Computed values

* HfO2 (space group Pca21), +2% uniaxial strain along [100]: PBEsol hole mass (harmonic mean over directions) 2.071 m_e, energy relative to the unstrained cell 4.313 meV/atom, uniaxial stress, positive in tension 6.219 GPa
* Ba5ScMn2O10 (space group #139): PBE+U formation energy -2.8 eV/atom
* fcc copper, (001) in-plane biaxial strain of +0.8%: PBEsol volume 11 Å³/atom [lab value: unstrained Cu (Fm-3m): volume = 11.58 Å³/atom (diffraction)]
* ordered W0.5Mo0.5 (space group #35): WC density of states within about 0.2 eV of the Fermi level 0.517 states/eV per atom
* ordered Ta1.5Nb0.5O5 (space group #8): MACE-MPA-0 (machine-learned potential) volume 14 Å³/atom
* CsCdF2I (space group #47), (001) in-plane biaxial strain of +1%: PBE longest distance from F to its first shell of neighbours 2.317 Å, strain normal to the (001) plane -0.859 %
* GaBSb2 (space group P-4m2): PBEsol volume 23 Å³/atom
* SiGeO4 (space group P21/c), +1.5% biaxial strain in the (001) plane: r2SCAN electron effective mass 0.37 m_e
* Mn2Ni4HgGe (space group #166): LDA calculated band gap 0.0 eV
* ZrSSe, two-dimensional (2D) nanosheet, both in-plane lattice constants changed by +1.6%: vdW-DF-C09 electron effective mass 0.46 m_e
* ScBa2TaO6 (space group #123), P4/mmm ordering, 33% unlike pairs: PBE energy relative to the Pmm2 order 0.502 meV/atom
* ordered W0.75Mo0.25S2 (space group #25), (010) in-plane biaxial strain of +1.6%: LDA (remark: doubtful) electron effective mass 0.55 m_e
* GaNi3 (space group #221): PBEsol density 9.223 g/cm³, mean distance to the nearest neighbour 2.501 Å, lattice constant a 3.537 Å, mean distance from the Ga site to its 12 nearest neighbours 2.501 Å [lab value: a = 3.585 Å (AuCu3 type)]
* alpha-copper indium selenide, (001) in-plane biaxial strain of +0.75%: r2SCAN energy relative to the unstrained cell 0.530 meV/atom, mean in-plane stress, positive in tension 0.457 GPa
* ordered Sn0.125Ge0.125Si0.75O2 (space group #5), +2% (010) biaxial strain, out-of-plane dimension fixed: PBEsol (remark: doubtful) hole mass (harmonic mean over directions) 3.171 m_e
* NaCuO (space group P4/mmm): MACE-MPA-0 (machine-learned potential) shear modulus (Hill average) 34.45 GPa, Young's modulus (Hill average) 85.77 GPa, highest zone-centre vibration of the computed cell 715.5 cm⁻¹, Poisson's ratio (Hill average) 0.245, longitudinal speed of sound in a polycrystal 5.190 km/s, transverse speed of sound in a polycrystal 3.017 km/s
* perovskite lanthanum vanadium trioxide (space group #62): PBEsol volume 12 Å³/atom [lab value: volume = 12.11 Å³/atom (diffraction)]
* CaZn3O4 (space group #38): RPBE electron effective mass 0.23 m_e
* CuBr (copper monobromide), two-dimensional (2D) nanosheet: vdW-DF ionization potential 5.4 eV
* W2MoSi6 (space group #21), at p = 10 GPa: PBEsol volume 13 Å³/atom
* NiAs-type PtPb: PBEsol density of states within about 0.2 eV of the Fermi level 0.472 states/eV per atom, mean Fermi velocity 8.338 10⁵ m/s
* fcc elemental ruthenium: CHGNet 0.3.0 (machine-learned potential) volume 14 Å³/atom [lab value: Ru (P63/mmc): volume = 13.55 Å³/atom (diffraction)]
* ordered Ga0.75Al0.25Te0.125Se0.875 (space group #156), (10-10) in-plane biaxial strain of +1%: LDA electron effective mass 0.12 m_e
* Li2PdO2 (space group Immm): HSEsol calculated band gap 3.1 eV
* CdZrO2Br2 (space group #99): PBE+D3(BJ) formation energy -2.0 eV/atom
* ZrNiAl (space group #189), (0001) in-plane biaxial strain of -1.5%: PBEsol density of states within about 0.2 eV of the Fermi level 0.588 states/eV per atom, mean in-plane stress, positive in tension -0.806 GPa
* Cs2PbSnBr6 (space group #225), +1.6% [001] uniaxial strain, lateral dimensions fixed: HSE06@PBE calculated smallest direct gap 1.504 eV
* B1 aluminium nitride, (111) in-plane biaxial strain of +2%: PBEsol volume 9 Å³/atom [lab value: unstrained AlN (P63mc): volume = 10.43 Å³/atom (diffraction)]
* MgCdHgSe3 (space group P3m1): PET-OMat-S (machine-learned potential) formation energy -0.7 eV/atom
* CuO (copper monoxide) (space group #131), under uniaxial strain of -1% in the [110] direction: r2SCAN density of states within about 0.2 eV of the Fermi level 0.555 states/eV per atom, mean Fermi velocity 2.949 10⁵ m/s, energy relative to the unstrained cell 0.067 meV/atom, uniaxial stress, positive in tension -0.189 GPa
* anti-Ruddlesden–Popper Ca4As2O (space group I4/mmm), +2% uniaxial strain along [001], other dimensions held: HSE06@PBE calculated smallest direct gap 2.384 eV
* TiSi (titanium monosilicide) (space group #65): LDA volume 14 Å³/atom